Computed values

When unstrained ZrSiO4 (I41/amd) is measured, the volume is 10.93 Å³/atom (diffraction). When zircon-type ZrSiO₄ (biaxially strained by -1% in the (110) plane) is calculated with PET-OMat-S+D3(BJ) (machine-learned potential), the V/N is 10.9 Å³ per atom.